Simulation summary

Sr2Pt4Al3Si (C222) was studied in PBEsol, where its density of states within about 0.4 eV of the Fermi level equals 0.504 states/eV per atom. Co₄Ni₃Pt₃ (Cmmm) was studied in PET-OMat-S (machine-learned potential), where its transverse speed of sound in a polycrystal equals 2.642 km/s and its elastic Debye temperature equals 378.5 K. Within PBEsol, KNaMnH₆ (F4̄3m) is found to have a transverse speed of sound in a polycrystal of 2.279 km/s and an elastic Debye temperature of 323.5 K. The (100) surface of Ba2Sr4Bi3O2 (I4/mmm) (7.6 Å film) was studied in HSEsol, where its theoretical band gap equals 0.00 eV. cesium tribromide (CsBr₃) (R3̄m) was studied in r2SCAN+D3(BJ)-ATM+SOC (remark: doubtful: it includes the strain energy of another functional's geometry), where its energy of formation equals -1.29 eV/atom. In experiments on CsBr3 (Pnma), the formation enthalpy is -432.6 kJ/mol, or -1.121 eV/atom (298.15 K, National Bureau of Standards evaluation of measurements). Within PBEsol, RhPdNiAl (F-43m) is found to have a volume of 12.9 Å³/atom. SrCaScCuO₆ (F4̄3m) was studied in PBEsol+DMFT, where its largest lasting moment of a d shell in the paramagnet equals 0.000 μB and its largest instantaneous moment of a d shell equals 0.983 μB. Within r2SCAN, a (111) film of Mg3Ga (about 12 Å thick, with Sn for the outermost Ga) is found to have a work function of 3.72 eV. The (100) surface of Mo2RuNi (I4/mmm) (5.7 Å film) was studied in PBEsol, where its density of states within about 0.2 eV of the Fermi level equals 1.117 states/eV per atom. Within HISS, a thin (111)-oriented layer of YbPb₃ (slab thickness of about 8 Å) is found to have a theoretical band gap of 0.00 eV. W3Pt (Pm-3n) was studied in HSE06 (remark: doubtful: it includes the strain energy of another functional's geometry), where its energy of formation equals 0.07 eV/atom. The P(S) defect in Y₃InS (Cmcm) (1/6 substitution) was studied in HSE06, where its substitution energy equals 0.88 eV. CoPt₆Ni₅(010) (Cmmm) (17.1 Å thick) was studied in EAM (force field), where its surface energy equals 2.49 J/m2. Within SOGGA, ScHf₂NiCu₂Al₃(010) (Amm2) (22.3 Å thick) (remark: doubtful: it includes the strain energy of another functional's geometry) is found to have a surface energy of 2.40 J/m2. A neutral Pt-on-La antisite (next to 2 Pt and 2 Ru) in La8Ru3Pt2 (P-1) (26-atom cell, from the pure elements) was studied in PET-OMAD-S (machine-learned potential), where its defect formation energy equals 0.01 eV. Within LDA, the Bi(Hg) defect (site 1 of 2) in ordered Cd₀.₂₅Hg₀.₇₅Te (Amm2) (1/12 substitution) is found to have a theoretical gap between filled and empty levels of 0.000 eV. Li₂BaSrSb₂(112̄0) (P3̄m1) (7.2 Å thick) was studied in r2SCAN+D3(BJ)-ATM, where its ionization energy equals 3.62 eV. Within PBEsol, the (001) surface of CoSi (P21/c) (9.0 Å film) is found to have a work function of 4.66 eV. Measurements on CoSi (P213) find a work function of 4.87 eV (polycrystal). Within r2SCAN+SOC, the Pb(Ge) defect in SrRh₂SiGe (I4mm) (1/5 substitution) is found to have a density of states within about 0.4 eV of the Fermi level of 0.322 states/eV per atom. In substituting for Pb in NaAuPbSe2 (P-1) (1 in 6) was studied in r2SCAN, where its lattice constant a equals 4.872 Å, its lattice constant b equals 7.311 Å, its lattice constant c equals 7.824 Å, its mean distance from the doped site to its 6 nearest neighbours equals 3.091 Å and its change in volume per atom equals -1.061 %. ScHfCuGa (F-43m) was studied in TM (remark: doubtful: a missing or small moment may come from starting with too little spin, or none), where its largest spin moment on one atom equals 0.000 μB. CaMgTeSO₈ (P3m1) was studied in vdW-DF3-opt1 (remark: doubtful: the cell and its end members may not have kept one structure), where its energy of mixing from CaMgS2O8 and CaMgTe2O8 in the P-3m1 structure equals 53.82 meV/atom. The (100) surface of SrCuZnGe2 (P4/nmm) (4.3 Å film) was studied in PBEsol (remark: doubtful), where its work function equals 3.74 eV. Within r2SCAN, the neutral Cᵢ defect in Fe₂Ge₃ (P4̄c2) (calculated in a cell of 40 atoms) (remark: doubtful) is found to have a net spin moment of the cell of 2 μB and a largest spin moment on one atom of 1.418 μB. Within PBEsol, CdZn₄SeTe₄(100) (Imm2) (4.3 Å thick) is found to have an electron affinity of 3.16 eV. The (100) surface of Mg2Cd3S3Se2 (Imm2) (6.2 Å film) was studied in PBEsol, where its electron affinity equals 3.93 eV. Within r2SCAN, the (11-20) surface of LaPdGaAl (R3m) (4.2 Å film) is found to have a mean distance to the nearest neighbour of 2.702 Å, a distance between the film's outermost nuclei of 2.417 Å and a shortest distance between two atoms of 2.526 Å. The (100) surface of Cd2SeTe (Pmn21) (8.9 Å film) was studied in LDA, where its ionization energy equals 5.68 eV. Within HSE06, YPtSn(101̄0) (P6̄2m) (6.4 Å thick) (remark: doubtful) is found to have a density of states within about 0.2 eV of the Fermi level of 0.494 states/eV per atom. Ba₈Rh₂AsP (P1̄) was studied in PET-OMat-S (machine-learned potential), where its bulk modulus equals 13 GPa. Within PBEsol, α-Sr₂CrO₄(001) (12.6 Å thick) is found to have a density of states within about 0.2 eV of the Fermi level of 0.401 states/eV per atom, a spin polarisation near the Fermi level of 91.33 % and a largest spin moment on one atom of 1.494 μB. The O(S) defect (site 1 of 2) in BaSr₂S₃ (Immm) (1/15 substitution) was studied in PBEsol, where its theoretical widest gap near the Fermi level equals 2.122 eV and its theoretical gap between filled and empty levels equals 2.122 eV.